Calculated properties

When Fe2NiGa (F-43m) is measured, the saturation moment per atom is 1.222 μB (inverse Heusler, Hg2CuTi type, SQUID magnetometry).
Q: What does r²SCAN give for inverse Heusler Fe2NiGa?
A: The maximum local magnetic moment is 2.86 μ_B, the μ_0M_s is 1.32 T, the magnitude of the spin polarisation P at the Fermi energy is 11 % and the energy change from FM to the most stable non-FM ordering is 101 meV per magnetic atom.

Q: What does r2SCAN+U give for Ba8PrCr7F40 [P1, No. 1] (remark: 4f moments left out; the magnetic order is undecided)?
A: The maximum local magnetic moment is 2.38 μ_B, the μ_0M_s is 0.04 T and the energy change from FM to the most stable non-FM ordering is -0.6 meV per magnetic atom.

Q: What does r²SCAN give for Y3AgN [Pm-3m, No. 221]?
A: The maximum local magnetic moment is 0.12 μ_B, the μ_0M_s is 0.13 T, the magnitude of the spin polarisation P at the Fermi energy is 35 % and the energy change from FM to the most stable non-FM ordering is 12 meV per magnetic atom.

Q: What does r²SCAN give for Cu16Zn8Sn7ReS32 [I-4, No. 82] (remark: the magnetic order is undecided)?
A: The maximum local magnetic moment is 0.44 μ_B, the μ_0M_s is 0.01 T and the energy change from FM to the most stable non-FM ordering is -1 meV per magnetic atom.